Within DFT-HSE06, a two-dimensional structure of molybdenum trioxide (biaxial strain ε∥ = +1.5%) is found to have a computed band gap of 3.14 eV.
Within DFT-PBEsol, ZnSe2O5 (C2/c) (on the lattice of CdSe2O5) is found to have a hole mass (harmonic mean over directions) of 2.774 m_e.
Within DFT-PBEsol, Ba2SnTiO6 (P4/mmm) (on the lattice of Pb2SnTiO6) (remark: without LO-TO splitting) is found to have a top optical phonon of 752 cm⁻¹.
V3C2F (P-4m2) was studied in PET-OMat-S (machine-learned potential), where its bulk modulus equals 153 GPa.
α-gallium oxide (R-3c) was studied in r²SCAN+D4, where its energy of formation equals -2.13 eV per atom. In experiments on Ga2O3 (C2/m), the formation enthalpy is -259.9 kcal/mol (298 K).
VCr2N3 (P-6m2) was studied in DFT-PBE, where its volume equals 8.3 Å³ per atom.
PdCuNiSn (F-43m) (at 5 GPa) was studied in MACE-MPA-0 (machine-learned potential), where its volume equals 14.3 Å³ per atom.
SnGe3 (P-3m1) was studied in DFT-r2SCAN, where its volume equals 25.8 Å³ per atom.
Within PET-MAD-S 1.6 (machine-learned potential), Cs2PbGeBr6 (P4/mmm) is found to have a volume of 38.2 Å³ per atom.
Within DFT-PBE, VTaTe4 (P2/m) (remark: doubtful: it includes the strain energy of another functional's geometry) is found to have an energy of formation of -0.31 eV per atom.
YScInN3 (I4mm) was studied in DFT-PBEsol, where its computed smallest direct gap equals 0.554 eV.
Within vdW-DF-cx, TaMoTe4 (Pm) is found to have a volume of 25.5 Å³ per atom.
NiH (P42/mmc) was studied in DFT-PBEsol, where its density of states within about 0.2 eV of the Fermi level equals 0.462 states/eV per atom and its mean Fermi velocity equals 3.479 10⁵ m/s.
AuMnC2O6 (R-3) was studied in DFT (LDA), where its net moment equals 0.40 μB per atom.
Within SevenNet-0 (machine-learned potential), AgCuCoSn (F-43m) (under 10 GPa pressure) is found to have a volume of 14.4 Å³ per atom.
Cd3In (Immm) (-0.8% uniaxial strain parallel to [100]) was studied in DFT-PBEsol, where its density of states within about 0.2 eV of the Fermi level equals 0.316 states/eV per atom, its mean Fermi velocity equals 12.53 10⁵ m/s and its uniaxial stress, positive in tension equals -0.954 GPa.
Within PBE+D3(BJ), CuSbCl4 (C2/m) is found to have a lattice constant a of 11.96 Å, a lattice constant b of 3.755 Å, a lattice constant c of 6.646 Å, a density of 3.659 g/cm³, a mean distance to the nearest neighbour of 2.583 Å and a β of the conventional cell of 96.09 °.
GaPSe4 (I-4) (under biaxial strain of -3.6% in the (001) plane) was studied in GW (G₀W₀@PBE), where its computed smallest direct gap equals 2.909 eV.
Within PET-OMAD-S+D3(BJ) (machine-learned potential), ordered In0.125Ga0.875Se0.875S0.125 (P3m1) (under +2.25% shear between [1-100] and [0001]) is found to have an energy relative to the unstrained cell of 0.433 meV/atom and a shear stress of 0.267 GPa.
Mg2ZnO3 (P-3m1) (+2% biaxial strain in the (0001) plane, other dimensions held) was studied in PET-OMat-S (machine-learned potential), where its lowest optical phonon at the zone centre (negative if imaginary) equals 120.5 cm⁻¹.
Within MACE-MPA-0 (machine-learned potential), ordered Al0.75Ga0.25As (P3m1) is found to have a bulk modulus of 80 GPa.
rutile-type tungsten dioxide was studied in LDA (VWN), where its density of states within about 0.2 eV of the Fermi level equals 0.310 states/eV per atom.
W2CoPt (Pmm2) (under 8 GPa pressure) was studied in DFT-r2SCAN, where its volume equals 13.9 Å³ per atom.
Within rev-vdW-DF2, AlBN2 (P-6m2) is found to have a volume of 11.4 Å³ per atom.
Within HSE06@PBE, 2H-SiC (P63mc) (-0.5% uniaxial strain along [0001]) is found to have a computed band gap of 3.23 eV. Experiment gives unstrained SiC (2H, P63mc) a band gap of 3.33 eV.
A two-dimensional structure of CdSb2SnS6 was studied in DFT-HSE06, where its computed band gap equals 1.62 eV.
TaNb2N3 (P-6m2) (under biaxial strain of +1.5% in the (0001) plane) was studied in DFT-r2SCAN, where its strain normal to the (0001) plane equals -0.495 %.
nickel monophosphide (Cmcm) was studied in DFT (LDA), where its volume equals 11.5 Å³ per atom. Measurements on NiP (Pbca) find a volume of 12.72 Å³/atom (diffraction).
Within DFT (LDA), β-dimolybdenum nitride (+1% uniaxial strain parallel to [001]) is found to have a volume of 11.6 Å³ per atom. Measurements on unstrained Mo2N (I41/amd) find a volume of 11.76 Å³/atom (diffraction).
Within DFT-PBEsol, ZrSi5C4Ge2 (R3) is found to have a hole mass (harmonic mean over directions) of 0.446 m_e.
Within DFT-PBE, Pd4Al3Sn (R3) (at the lattice parameters of Pd4Al3Ge) is found to have a density of states within about 0.2 eV of the Fermi level of 0.199 states/eV per atom.
Within CHGNet 0.3.0 (machine-learned potential), ZnNi2O4 spinel is found to have a volume of 10.3 Å³ per atom.